Crystal  Space group  System  Method  Average volume per atom [Å³ per atom]  experiment
ordered AgTa0.5Nb0.5O3  R3  -1% biaxial strain parallel to (0001)  PBE  12.4  -
Y3Co13B2  P6/mmm  -  PBE  12.8  -
Ni3Co3Fe2  P-4m2  -  MACE-MPA-0 (machine-learned potential)  11.2  -
perovskite MgGeO3  Pnma  -3% uniaxial deformation along [001]  PBEsol  9.1  unstrained MgGeO3 (C2/c): volume = 10.88 Å³/atom (293 K, diffraction)
Y4P2S3  P-6m2  -  MACE-MPA-0 (machine-learned potential)  25.0  -
ordered MoSSe0.5Te0.5  P3m1  -  PET-MAD-S 1.6+D3(BJ) (machine-learned potential)  20.1  -
IrMo2  Fm-3m  -  LDA  17.5  -
TaSF2  P4/mmm  -  PBEsol  19.1  -